With r2SCAN+D3, we obtain for rubidium metaborate (RbBO2) [R-3c, No. 167] a heat of formation of -2.5 eV per atom. Experimentally, it has a formation enthalpy of -971 kJ/mol (298 K).

With HSEsol, we obtain for rock-salt strontia a C33 of 195 GPa, a C44 of 57.8 GPa and a C66 of 57.8 GPa. When it is measured, the C44 is 56 GPa.

With PBE0, we obtain for AgSbO3 [Fd-3m] a heat of formation of -1.0 eV per atom.

With SCAN, we obtain for chalcopyrite-type zinc tin phosphide a heat of formation of -0.2 eV per atom. Experiment gives ZnSnP2 (I-42d) a formation enthalpy of -86.6 kJ/mol.

With r2SCAN0, we obtain for vacancy-ordered double perovskite cesium hexabromotellurate a volume of 37 A^3/atom. Measurements on it find a volume of 35.85 Å³/atom (diffraction).

With revPBE, we obtain for LTB (Li2B4O7) [I41cd, No. 110] a C33 of 40.7 GPa, a C44 of 53.1 GPa and a C66 of 53.0 GPa. In experiments on it, the C33 is 55.4 GPa (tetragonal), the C44 is 55 GPa (single crystal) and the C66 is 46.4 GPa (tetragonal).

With DD-r2SCANH with spin-orbit coupling, we obtain for zinc-blende AlAs [F-43m] (on the r2SCAN structure) a calculated minimum vertical gap between the valence and conduction bands of 3.12 eV. In the lab, AlAs (F-43m) shows a smallest direct gap of 2.9 eV (300 K).

Calculations on rock-salt niobium monocarbide [Fm-3m, No. 225] with vdW-DF3-opt2 yield a magnetization M of 0.0 μB/atom.